beta-germanium(IV) nitride (0001) surface, t_film = 4.6 Å
functional: PBE
EA: 5.7 eV

rhombohedral ordered GaTe₀.₅Se₀.₅ (R3m), 2D sheet, number of layers: 2
functional: PBEsol+D3(BJ)+SOC
remark: doubtful
EA: 4.6 eV

orthorhombic cadmium antimonide (010) surface (Pbca), t_film = 12.4 Å
functional: HSE06
EA: 3.8 eV

perovskite BaZrS3 (Pnma), (001) surface, 6.9 Å film
functional: PBEsol
EA: 4.4 eV

gamma-indium monoselenide, 2D sheet, number of layers: 3
functional: PBE
EA: 4.7 eV
measured: InSe (layered, R3m): electron affinity = 4.45 eV (few layers)

Ga5AlN6 (P31m), (10-10) surface, 4.8 Å film
functional: PBE
EA: 4.2 eV

c-boron nitride (110) surface, t_film = 5.1 Å
functional: PBEsol
EA: 4.1 eV
measured: BN (cubic, F-43m): electron affinity = -0.3 eV

InGaSb2 (P3m1), (11-20) surface, 6.7 Å film
functional: PBEsol
EA: 4.4 eV

α-lanthanum sesquisulfide (010) surface, t_film = 6.1 Å
functional: LDA
EA: 3.5 eV

B1 scandium mononitride (001) surface, t_film = 9.0 Å
functional: PBE
EA: 3.4 eV

wurtzite SiGe (P63mc), (10-10) surface, 10.3 Å film, hydrogen-capped
functional: PBE0@PBE
EA: 3.0 eV

alpha-quartz SiO2 (P3121), (0001) surface, 7.3 Å film
functional: PBEsol
EA: 4.9 eV
measured: SiO2 (amorphous): electron affinity = 0.9 eV (300 K, approximate)